First-principles data

Experiment gives InBr (Cmcm) a band gap of 2.13 eV (single crystal, 2 K, wavelength-modulated absorption). HSE06@PBE predicts that InBr (space group Cmcm) has a calculated band gap of 1.1 eV.